Computed values

formula  symmetry  case  method  remark  result  experiment
Sb2SSeTe  -  neutral selenium on the antimony site (next to 3 S and 3 Se) in a sheet, 35-atom cell, from the pure elements  GGA-PBE  doubtful: it includes the strain energy of another functional's geometry  formation energy 1.33 eV  -
Fe3PtPdNi  Amm2  substitutional cobalt on the iron site (next to 4 Fe, 2 Ni, 2 Pd and 4 Pt), 1 in 18  GGA-PBEsol  -  substitution energy 0.12 eV  -
RhPt  P4/mmm  (101) slab, 6.8 Å film  r²SCAN+SOC  doubtful: it includes the strain energy of another functional's geometry  surface energy 2.01 J/m2  -
Ge2PBr  Pmn21  sheet, 2 layers  HSEsol  -  calculated smallest direct gap 1.691 eV  -
In2PSb  P3m1  (11-20) surface, 6.6 Å film  PW91  doubtful: it includes the strain energy of another functional's geometry  surface energy 0.36 J/m2  -
MoTaTe4  P-6m2  substitutional scandium on the molybdenum site, 1 in 4  DFT-LDA  doubtful: the cells may differ in a second way, such as a distortion that only some of them made, so their differences needn't come from the stated change  density of states within about 0.4 eV of the Fermi level 0.727 states/eV per atom  -
AsPTe3  C2/m  -  PBE+D3(BJ)  doubtful: the gap is so narrow that the bands may be inverted  hole mass (harmonic mean over directions) 0.125 m_e  -
2H graphite (carbon)  -  two-dimensional crystal, 4 layers  rev-vdW-DF2  doubtful  work function 4.47 eV  C (graphene, P63/mmc): work function = 4.5 eV (monolayer, UPS)
Hf3ZrSe8  P2/m  sheet, 2 layers  GGA-PBE  -  ionization energy 5.45 eV  -
MgZn3O4  R-3m  (11-20) slab, 6.1 Å film  GGA-PBE  -  mean distance to the nearest neighbour 2.007 Å; distance between the film's outermost nuclei 4.504 Å; shortest distance between two atoms 1.996 Å  -
Ba4Pd8PN3Sb4  I4mm  -  GGA-PBEsol  -  volume 21.1 Å³/atom  -
Sb4S3Se3  P2_1/m  -  PBE+D3(BJ)  -  formation energy -0.32 eV/atom  -
GeSi2N4  P2_1/m  neutral vacancy on the nitrogen sublattice (site 3 of 4), 28-atom cell, from the pure elements  GGA-PBEsol  doubtful  formation energy 5.17 eV  -
Sn2SSe  Pmn21  (100) surface, 4.1 Å film  GGA-PBEsol  -  electron affinity 4.05 eV  -
B2 YRh  Pm-3m  (110) slab, 4.8 Å film  GGA-PBEsol  -  work function 3.45 eV  -
TiNb2Al9  C2/m  -  GGA-PBEsol  -  formation energy -0.42 eV/atom  -
Zr2SiGe  Pmn2_1  -  WC  -  density of states within about 0.4 eV of the Fermi level 0.300 states/eV per atom  -
ε-Au3In  -  (100) slab, 9.4 Å film  DFT-LDA  doubtful: it includes the strain energy of another functional's geometry  surface energy 1.04 J/m2  -
manganese bromide  -  substitutional lithium on the manganese site in a sheet, 14.3% Li  GGA-PBE  -  height between the outermost atoms 3.040 Å; mean distance from the doped site to its 6 nearest neighbours 2.744 Å; change in area per atom -1.662 %  -
Li6Sb2Se5S  P1  -  PET-OMat-S (machine-learned potential)  -  transverse speed of sound in a polycrystal 2.151 km/s; elastic Debye temperature 248.5 K  -
silica  -  (010) slab, about 9 Å thick  GGA-PBE  -  lattice constant a 5.101 Å; lattice constant b 8.421 Å; mean distance to the nearest neighbour 1.581 Å; height between the outermost atoms 7.651 Å  -
MgCd2ZnS4  P3m1  substitutional gallium on the zinc site, 1 in 4  r²SCAN  doubtful: the moment doesn't fit the electron count, so bands are partly filled on this k-mesh  net spin moment of the cell 0.666 μB; largest spin moment on one atom 0.188 μB  -
W2Mo  Fmmm  -  GGA-PBE  -  density of states within about 0.2 eV of the Fermi level 0.488 states/eV per atom; mean Fermi velocity 7.861 10⁵ m/s  -
B1 magnesium oxide  -  (001) slab, 16.8 Å film  GGA-PBEsol  -  calculated smallest direct gap 3.741 eV  bulk MgO (Fm-3m): band gap = 7.8 eV